Computed values

At the optB86b-vdW level, NbCa5O6 (No. 12) shows a computed E_gap of 0.00 eV. According to PBEsol, PdSc3O (No. 63) (remark: without LO-TO splitting) has a highest-frequency Γ mode without LO–TO splitting of 383 1/cm. At the LDA level, Al5P4As (No. 8) shows a computed maximum gap around the Fermi energy of 1.383 eV and a computed energy gap between occupied and unoccupied states of 1.383 eV. At the HSE06 level, substitutional Sr on the K site (site 4 of 4) in K4SnO4 (potassium orthostannate) (No. 2) (1-in-16 replacement) shows a computed maximum gap around the Fermi energy of 3.656 eV and a computed energy gap between occupied and unoccupied states of 0.000 eV. According to PET-OMat-S (machine-learned potential), Al6B2N2As5P (No. 1) has an arithmetic mean of the Voigt and Reuss shear moduli of 51.44 GPa, a VRH-averaged elastic modulus E of 128.8 GPa, a highest zone-center phonon frequency of the computed cell of 745.1 1/cm, an alloy formation enthalpy from the Cm parent compounds Al3BNP3 and Al3BNAs3 of -7.724 meV per atom, a Poisson's ratio (Hill) of 0.252 and a longitudinal sound speed in the polycrystalline material of 6.468 km/s. At the PET-OMAD-S (machine-learned potential) level, the (10-10) surface of Ti3ZnN (P63/mmc) (14.7 Å film) shows a γ_surf of 1.73 J/m^2. According to DSH, CuAuCs2Se2 (No. 12) has a computed maximum gap around the Fermi energy of 3.682 eV and a computed energy gap between occupied and unoccupied states of 3.682 eV. According to HSE06, Mo substituting for Rh (4-fold site) in MnRh5Se8 (I-4m2) (1 in 10) (remark: doubtful) has a net spin magnetisation per cell of 6.853 Bohr magnetons and a highest spin magnetic moment among all atomic sites of 4.238 Bohr magnetons. According to LDA, neutral antisite Se on the Hg sublattice (next to 4 Te) in Hg2SeTe (No. 160) (32-atom supercell, referenced to the pure elements) (remark: doubtful: it includes the strain energy of another functional's geometry) has an energy of formation of 1.83 eV. According to EAM (force field), Fe3Co2Pt (P-3m1) has a bulk elastic modulus of 229 GPa. According to r²SCAN+rVV10, a neutral Al-on-Mo antisite (next to 9 Al and 3 Ni) in Mo2NiAl9 (P1) (36-atom cell) has an electronic DOS in a window of about ±0.4 eV centered on the Fermi energy of 0.318 states/eV per atom. At the PET-OMAD-S (machine-learned potential) level, substitutional N on the P site in TaP (tantalum phosphide) (No. 109) (1-in-18 replacement) shows a substitution energy of 1.05 eV. At the EV93 level, the (001) surface of AlSn4 (Ccce) (6.6 Å film) shows an electronic DOS in a window of about ±0.2 eV centered on the Fermi energy of 0.569 states/eV per atom. At the r²SCAN level, the (10-10) surface of MnFeAs (P-62m) (10.7 Å film) shows a magnetic moment of 1.82 μB/atom. At the r²SCAN level, ZrHfN2 (No. 59) shows a unit cell dimension a of 3.164 angstrom, a length of lattice vector b of 5.458 angstrom, a c-axis lattice parameter of 5.485 angstrom, a density of 10.44 g/cm^3, an average distance from each atom to its closest neighbor of 2.267 angstrom and a shortest nearest-neighbor distance of 2.256 angstrom. According to PBEsol, a neutral vacant Cd site (site 4 of 6) in Cd6SeTe5 (No. 156) (36-site supercell) (remark: doubtful) has a net spin magnetisation per cell of 0.273 Bohr magnetons and a highest spin magnetic moment among all atomic sites of 0.026 Bohr magnetons. According to optPBE-vdW, CuPd2Fe (No. 123) has an electronic DOS in a window of about ±0.2 eV centered on the Fermi energy of 0.729 states/eV per atom, a mean magnitude of the group velocity on the Fermi surface of 3.987 10⁵ m/s, a spin polarization near the Fermi level of -58.09 % and a highest spin magnetic moment among all atomic sites of 2.995 Bohr magnetons. According to rev-vdW-DF2, substitutional Nb on the Hf site (13-fold site) in Sn2RhHf6 (No. 189) (1-in-18 replacement) has an electronic DOS in a window of about ±0.4 eV centered on the Fermi energy of 0.814 states/eV per atom. At the HSE06 level, substitutional Cl on the S site (next to 3 Cr and 1 Mg) in Cr3InMg2S8 (No. 166) (1-in-16 replacement) (remark: not the ground state) shows a computed maximum gap around the Fermi energy of 1.375 eV, a computed energy gap between occupied and unoccupied states of 0.000 eV, a net spin magnetisation per cell of 19 Bohr magnetons and a highest spin magnetic moment among all atomic sites of 3.306 Bohr magnetons. At the PBEsol level, substitutional Al on the Si site in GaIr2Mn2Ti2Si (No. 115) (1-in-4 replacement) shows a unit cell dimension a of 4.185 angstrom, a c-axis lattice parameter of 5.928 angstrom, an average nearest-neighbor distance at the 8-coordinate dopant site of 2.573 angstrom and a change in cell volume per atom of 0.688 %. According to r²SCAN, Zr3O (No. 167) has an atomic volume of 18.0 Å³ per atom. Experiment gives it a volume of 17.83 Å³/atom (diffraction). At the PBEsol+DMFT level, an oP10-chromium tetraboride(001) slab (7.1 Å thick layer) shows a maximum long-time d-shell magnetic moment in the paramagnetic phase of 0.957 Bohr magnetons and a largest unscreened (instantaneous) d-shell local moment of 2.062 Bohr magnetons. According to HSE06+D3(BJ), a nanosheet of SnVSSe3 (No. 6) (1L nanosheet) has a magnetic moment of 0.17 μB/atom. At the HSE06 level, a neutral vacant Pd site (14-fold site) in Pd5La2Ge2 (No. 123) (36-atom supercell, referenced to the pure elements) (remark: doubtful: it includes the strain energy of another functional's geometry) shows an energy of formation of 2.02 eV. According to PBEsol, neutral antisite Fe on the Co sublattice (site 1 of 3) in Co3Fe13 (No. 123) (32-atom simulation cell, Co-rich chemical potentials) has an energy of formation of 0.14 eV. At the r²SCAN level, substitutional Ta on the vanadium site in VHf2N3 (No. 164) (1-in-4 replacement) (remark: doubtful) shows a substitution energy of 0.04 eV. At the PBEsol level, a RhRb3H6(110) slab (No. 225) (6.1 Å thick layer) shows an ionization energy of 3.21 eV. According to r²SCAN, a Ga4Ni2CoCa(11-20) slab (No. 166) (8.0 Å thick layer) has a vacuum work function of 4.22 eV. At the r²SCAN+SOC level, AgCu2 (I4/mmm) (remark: doubtful: it includes the strain energy of another functional's geometry) shows an E_f of 0.09 eV atom⁻¹. At the PET-MAD-S 1.6 (machine-learned potential) level, a Cu5Pd2Rh(100) slab (No. 139) (7.6 Å thick layer) shows a γ_surf of 1.80 J/m^2. According to r²SCAN, GaIrSc (No. 62) has a unit cell dimension a of 6.361 angstrom, a length of lattice vector b of 4.268 angstrom, a c-axis lattice parameter of 7.490 angstrom, a density of 10.03 g/cm^3, an average distance from each atom to its closest neighbor of 2.568 angstrom and a shortest nearest-neighbor distance of 2.507 angstrom. According to r²SCAN, Nb substituting for Ta in Ta2WVS8 (P-6m2) (1 in 6) has an electronic DOS in a window of about ±0.4 eV centered on the Fermi energy of 0.303 states/eV per atom, a spin polarization near the Fermi level of -22.03 % and a highest spin magnetic moment among all atomic sites of 1.003 Bohr magnetons.